Benchmark for C21H15BiO6 (R3)

Volume. Measurements give 10.52 Å³/atom (295 K, diffraction). Calculations give 9.8 Å³/atom with r2SCAN+rVV10.